Calculated properties

When cubic Au1 Mo1 Ru1 Zr1 in F-43m (2 GPa) is calculated with SCAN, the density of states N(E) averaged over approximately EF ± 0.2 eV is 1.140 states/eV per atom and the average Fermi velocity is 2.301 10⁵ m/s. When trigonal Cd1 Hg1 S4 Zn2 in P3m1 ((0001) in-plane biaxial strain of +1.2%) is calculated with r2SCAN, the theoretical band-gap energy is 1.21 eV. We ran PBEsol on cubic Co5 Cu1 S8 in F-43m and found that its formation energy per atom is -0.55 eV atom⁻¹. We ran PBEsol on TaRu in R-3m and found that its cell volume per atom is 15.7 Å3/atom. In the lab, TaRu (P4/mmm) shows a volume of 15.96 Å³/atom (diffraction). We ran HSE06@PBE on tetragonal Cd1 In2 Se4 in I-42m ((001) in-plane biaxial strain of +1.2%) and found that its theoretical band-gap energy is 1.47 eV. Experiment gives unstrained Cd1 In2 Se4 (α, P-42m) a band gap of 1.48 eV (indirect, optical absorption). When CoNi3Ge2Si2 in Pm (+0.5% uniaxial strain along [001]) is calculated with r2SCAN, the cell parameter a is 5.274 Å, the cell length b is 3.268 Å, the cell length c is 5.792 Å, the crystal density is 7.262 g/cc, the average distance from each atom to its closest neighbor is 2.292 Å and the shortest Co nearest-neighbour distance is 2.238 Å. When rhombohedral Ga1 O6 Sc3 in R3 (20 GPa) is calculated with CHGNet 0.3.0 (machine-learned potential), the cell volume per atom is 10.9 Å3/atom. We ran PBEsol on SnGe3O8 in P2 (+1% uniaxial strain along [001]) (remark: doubtful) and found that its reciprocal of the direction-averaged inverse hole effective mass is 2.039 m0. When beta-Li3Sb (at the lattice parameters of Li3Bi) is calculated with GW (G₀W₀@LDA), the theoretical band-gap energy is 1.30 eV. In experiments on unstrained Li3Sb (β, Fm-3m), the band gap is 1.25 eV. When trigonal Au1 Bi1 Se2 in P3m1 is calculated with LDA, the theoretical band-gap energy is 0.00 eV. When wurtzite SiGe in P63mc is calculated with r2SCAN, the cell volume per atom is 21.4 Å3/atom. When a sheet of MoSeTe (+0.75% uniaxial strain in its plane, at right angles to a shortest lattice vector) is calculated with PBEsol, the reciprocal of the direction-averaged inverse hole effective mass is 0.803 m0. When trigonal Hf1 Pb3 Se9 Zr2 in P3m1 is calculated with r2SCAN+rVV10, the CBM effective mass is 0.81 m0. When half-Heusler NbCoSb is calculated with PBE (remark: without LO-TO splitting), the highest phonon wavenumber at q = 0 (without LO–TO splitting) is 222 cm^-1. We ran LDA on monoclinic Ag1 Cl4 In1 in C2/m ((100) in-plane biaxial strain of +1.5%) and found that its theoretical minimum direct band gap is 1.578 eV. When HfGe2TiO8 in C2/m (+2% biaxial strain in the (010) plane) is calculated with GLLB-SC, the reciprocal of the direction-averaged inverse hole effective mass is 2.138 m0. We ran PBE on betaII-Li3VO4 (uniaxial strain ∥ [010]: -1.6%) and found that its longest center-to-vertex distance in the V coordination polyhedron is 1.732 Å and its ⟨ε⊥⟩ is 0.471 %. When orthorhombic B3 N4 Sb1 in Pmm2 is calculated with PBE+D3(BJ), the density of states N(E) averaged over approximately EF ± 0.2 eV is 0.223 states/eV per atom. When tetragonal Al6 Bi1 Sb5 in P-4m2 is calculated with optB88-vdW, the cell volume per atom is 30.8 Å3/atom. When a sheet of CdI2 is calculated with PBE, the electron affinity (EA) is 4.02 eV. We ran PBE on wurtzite ZnSe in P63mc (+2.4% biaxial strain in the (10-10) plane, other dimensions held) and found that its elastic strain energy is 10.20 meV atom⁻¹ and its average in-plane stress (tensile positive) is 2.886 GPa. We ran MACE-MPA-0 (machine-learned potential) on trigonal C3 Ge2 Pb1 in P3m1 (uniaxial strain ∥ [0001]: -0.75%) (remark: doubtful: it relaxed to a cell whose proportions differ from the given one's by over 8%) and found that its elastic strain energy is 0.292 meV atom⁻¹ and its applied uniaxial stress (σ > 0 for tension) is -0.812 GPa. We ran PBE+U on orthorhombic Lu1 Mn3 O7 Sr2 in Pmmm and found that its maximum local spin moment is 4.250 Bohr magnetons. When a sheet of MgP2SnS6 (-0.8% biaxial strain in its plane) is calculated with PBEsol, the valence band maximum below the vacuum level is 5.60 eV. When orthorhombic Nb2 O5 in Cmmm (uniaxial strain ∥ [100]: +1.6%) is calculated with PW91 (remark: doubtful: it includes the strain energy of another functional's geometry), the elastic strain energy is -2.595 meV atom⁻¹. When Ti2NbMoAl12 in P4/mmm is calculated with PET-OMat-S (machine-learned potential), the wavenumber of the lowest-lying optical phonon at the Brillouin zone centre (negative if imaginary) is 81.16 cm^-1. When trigonal ordered CdSe0.5Te0.5 in P3m1 is calculated with r2SCAN+rVV10 (remark: doubtful: it includes the strain energy of another functional's geometry), the relative energy E_rel (reference: P-3m1 structure) is -89.78 meV atom⁻¹. We ran PBEsol on In2AlAs2Sb in P3m1 (-0.8% biaxial strain in the (0001) plane) and found that its cell parameter a is 4.275 Å, its cell length c is 10.64 Å, its crystal density is 5.208 g/cc, its average distance from each atom to its closest neighbor is 2.577 Å, its shortest Sb nearest-neighbour distance is 2.730 Å and its longest center-to-vertex distance in the Sb coordination polyhedron is 2.802 Å. We ran PBEsol on CoAl7 in Pmmm and found that its density of states N(E) averaged over approximately EF ± 0.2 eV is 0.360 states/eV per atom. When cubic perovskite KNiF3 in Pm-3m ((001) in-plane biaxial strain of +0.75%) is calculated with PBE (remark: not the ground state), the theoretical band-gap energy is 0.67 eV. When unstrained KNiF3 (cubic perovskite, Pm-3m) is measured, the band gap is 6.2 eV (approximate value). When a sheet of TiSnSSe3 (+3% uniaxial strain along a shortest lattice vector) is calculated with LDA (VWN), the density of states N(E) averaged over approximately EF ± 0.2 eV is 0.274 states/eV per atom. We ran HSEsol on Ba2SbTaO6 in Fm-3m (at 5 GPa) and found that its theoretical minimum direct band gap is 2.372 eV.